DFT results

We ran PBEsol on CsPbBr2I (space group P4/mmm) (+1.6% biaxial strain in the (100) plane) and found that its cell volume per atom is 44.7 A^3/atom. We ran r2SCAN on wurtzite SiC (at 10 GPa) and found that its H − HZB is 4.23 meV/atom. We ran PBE+U on FeGa2P3O12 (space group C2) and found that its net magnetic moment μ is 0.28 μB/atom. When fluorite-type SiO2 is calculated with PBE, the energy relative to the P1 phase is 1169 meV/atom. When Ti2WNiSi4 (space group Pm) is calculated with PET-OMat-S (machine-learned potential), the lowest zone-center optical phonon frequency (negative if imaginary) is 105.5 cm⁻¹. When Zn2InGaO5 (space group P63/mmc, no. 194) (biaxial ε∥ = +3%, (0001) plane) is calculated with PBE, the cell volume per atom is 12.7 A^3/atom. When ordered HgSe0.8Te0.2 (space group I-4m2, no. 119) (under uniaxial strain of +2% in the [001] direction) is calculated with B3LYP, the calculated energy band gap is 0.00 eV. When AuCo2BiO4 (space group C2/m, no. 12) (biaxial ε∥ = -3%, (001) plane) is calculated with PBEsol, the average DOS within approximately ±0.2 eV of the Fermi level is 0.316 states/eV per atom and the mean in-plane stress (negative in compression) is -9.373 GPa. When ordered Ta0.5Nb0.5P (space group Pmm2, no. 25) is calculated with SCAN, the cell volume per atom is 15.7 A^3/atom. We ran PET-MAD-S 1.6 (machine-learned potential) on Ga5AlN6 (space group Cm, no. 8) (at 2.5 GPa) and found that its cell volume per atom is 11.1 A^3/atom. We ran r2SCAN on ordered Ga2S1.5Te1.5 (space group C2/m, no. 12) (in the unit cell of Sb4S3Te3) and found that its average DOS within approximately ±0.2 eV of the Fermi level is 0.321 states/eV per atom. When BiAl3O6 (space group Cm, no. 8) is calculated with PBEsol (remark: doubtful: it includes the strain energy of another functional's geometry), the heat of formation is -2.39 eV/atom. When a 2D sheet of ordered GeTe0.5Se0.5 (+2% uniaxial strain along the shortest lattice vector, other dimensions fixed) is calculated with PBE, the ionisation energy is 4.56 eV. When NiCuAl4 (space group Cmmm, no. 65) is calculated with PBE, the average DOS within approximately ±0.2 eV of the Fermi level is 0.347 states/eV per atom. When cubic Rb2SnBr6 (biaxial ε∥ = +1%, (110) plane) is calculated with PBEsol, the electron band mass is 0.39 m_0. When Pb2FeBiO6 (space group Fm-3m, no. 225) (at 5 GPa) is calculated with MACE-MPA-0 (machine-learned potential) (remark: not the ground state), the cell volume per atom is 13.7 A^3/atom. When α-MnS (space group Fm-3m, no. 225) (at 3 GPa) is calculated with PBE (remark: not the ground state; without LO-TO splitting), the highest Γ-point phonon frequency is 252 cm⁻¹. In experiments on MnS (rock salt, Fm-3m) at ambient pressure, the highest zone-centre phonon is 185 cm⁻¹ (infrared reflectance). When SrLaZnSbO6 (space group F-43m, no. 216) is calculated with MACE-MPA-0+D3(BJ) (machine-learned potential), the cell volume per atom is 12.8 A^3/atom. We ran PBEsol on MgZn2O3 (space group Imm2, no. 44) (biaxial ε∥ = -0.8%, (001) plane) and found that its longest Mg–X distance (X = first-shell neighbor) is 1.967 Å. We ran PBE on ordered Sc0.75In0.25N (space group C2/m, no. 12) (biaxial ε∥ = +1.6%, (100) plane) and found that its electron band mass is 0.47 m_0. We ran PET-MAD-S 1.6 (machine-learned potential) on PbRe2O6 (space group R-3m, no. 166) (under uniaxial strain of -1.2% in the [0001] direction) and found that its energy difference ΔE with respect to the unstrained lattice is 2.383 meV/atom and its σ_uniaxial (tensile > 0) is -4.765 GPa. We ran PET-OMat-S (machine-learned potential) on a 2D sheet of NbSSe (under an in-plane biaxial strain of +3%) and found that its energy difference ΔE with respect to the unstrained lattice is 20.63 meV/atom and its avg. in-plane σ2D (tension > 0) is 3.132 N/m. We ran PBEsol on ordered Si0.75Ge0.25O2 (space group R-3, no. 148) and found that its hole eff. mass (directional harmonic avg.) is 1.476 m_0. We ran rigid-ion Morse (force field) on ordered Sn0.5Si0.5O2 (space group P2, no. 3) (biaxial ε∥ = +2%, (001) plane) and found that its energy difference ΔE with respect to the unstrained lattice is 1.088 meV/atom and its mean in-plane stress (negative in compression) is 0.502 GPa.